Computed values

Within SevenNet-0 (machine-learned potential), Li2SrMgP2O8 in No. 147 is found to have a volume of 11.1 Å3/atom. Within PET-MAD-S 1.6 (machine-learned potential), Hf2Zr2C3P in No. 166 is found to have a compression modulus of 190 GPa. Al8AsPSb6 in No. 38 was studied in PBEsol, where its electron effective mass equals 0.18 m_0. Within rigid-ion Morse (force field), Ba2SrTi3O9 in Cmmm (-2% biaxial strain in the (001) plane) is found to have a volume of 12.4 Å3/atom. Within optB86b-vdW, LiZnAuSn in No. 216 (at a pressure of 4.5 GPa) is found to have a near-Fermi-level density of states (DOS, window half-width ≈ 0.2 eV) of 0.232 states/eV per atom and a Fermi-surface average of v_F of 10.72 10⁵ m/s. As measured, TiO2 (P42/mnm) has a volume of 10.41 Å³/atom (diffraction). Within PET-OMAD-S+D3(BJ) (machine-learned potential), TiO2 in P3221 is found to have a volume of 19.3 Å3/atom. Within PBE, TiW in No. 67 is found to have a lowest zone-centre optic mode frequency (negative when imaginary) of 51.63 cm^-1. Ti2TaCo6Pt3 in No. 25 was studied in EAM (force field), where its isotropic shear modulus μ (Hill approximation) equals 65.01 GPa, its modulus of elasticity (Hill average) equals 176.0 GPa, its Poisson's ratio from the Hill-averaged bulk and shear moduli equals 0.354, its longitudinal acoustic velocity (polycrystalline average) equals 4.797 km/s, its v_t (polycrystal) equals 2.281 km/s and its θ_D^el equals 321.1 K. Ge5SiN8 in No. 82 was studied in PBE, where its computed minimum direct band gap equals 2.002 eV. CaPd2Si2 in I4/mmm (on the lattice of EuPd2Si2) was studied in PBEsol, where its average distance from each atom to its closest neighbor equals 2.576 angstrom and its ⟨d⟩ from the Ca site to its 16 NNs equals 3.211 angstrom. Within MACE-MPA-0 (machine-learned potential), IrPtCu6 in P-6m2 is found to have a compression modulus of 161 GPa. Within GFN1-xTB (tight binding), wurtzite SiGe (uniaxially strained by -1.2% along [11-20]) is found to have a volume of 23.0 Å3/atom. Measurements on BaO (Fm-3m) find a band gap of 4.2 eV (single crystal). Within AM05, rock-salt BaO in No. 225 is found to have a computed VBM–CBM gap of 1.94 eV. wurtzite ZnS in No. 186 (uniaxially strained by +1% along [0001]) was studied in PET-OMAD-S (machine-learned potential), where its elastic strain energy equals 0.744 meV/atom and its σ_uniaxial (tensile > 0) equals 1.250 GPa. Within MACE-MPA-0+D3(BJ) (machine-learned potential), ZrGeO4 in P4/nbm is found to have a lowest zone-centre optic mode frequency (negative when imaginary) of 142.2 cm^-1. SnSi7 in No. 38 (ε_biax = -2% in the (001) plane) was studied in PBEsol0, where its computed VBM–CBM gap equals 1.20 eV. AuCoAs in No. 189 (at a pressure of 7.5 GPa) was studied in PBEsol, where its near-Fermi-level density of states (DOS, window half-width ≈ 0.2 eV) equals 0.928 states/eV per atom, its spin polarisation in the vicinity of the Fermi level equals -52.54 % and its largest single-site spin moment (m_max) equals 0.782 μB. Experimentally, unstrained BaS (rock-salt, Fm-3m) has an electronic permittivity of 4.64. rock-salt BaS in No. 225 (ε_biax = +1% in the (001) plane) was studied in PBEsol, where its lowest zone-centre optic mode frequency (negative when imaginary) equals 134.6 cm^-1 and its mean clamped-ion dielectric constant equals 5.016. CoPdGe2 in No. 4 was studied in LDA, where its volume equals 13.5 Å3/atom. Ti2Sn2S5Se3 in Pm (-0.8% uniaxial strain along [100]) was studied in LDA, where its near-Fermi-level density of states (DOS, window half-width ≈ 0.4 eV) equals 0.297 states/eV per atom. Within PBE, HfZrO4 in No. 88 (ε_biax = +3% in the (001) plane) is found to have a volume of 12.0 Å3/atom. monoclinic InSe in C2/m (+3.6% biaxial strain in the (001) plane) was studied in PET-MAD-S 1.6+D3(BJ) (machine-learned potential), where its lowest zone-centre optic mode frequency (negative when imaginary) equals 54.53 cm^-1. KLaHfTiO6 in No. 216 was studied in PBEsol, where its volume equals 12.7 Å3/atom. Within PBE, Ru2PtNiSi4 in Pm is found to have an enthalpy of formation of -0.63 eV/atom.